First-principles data

Formula	Symmetry	Theory	Atomic volume [A^3/atom]	measured
orthorhombic NdTa₃O₉	#26	r2SCAN	13.8	NdTa3O9 (P21/m): volume 12.79 Å³/atom (diffraction)
orthorhombic KGaTa₄Te₄	#71	r2SCAN+rVV10	26.9	-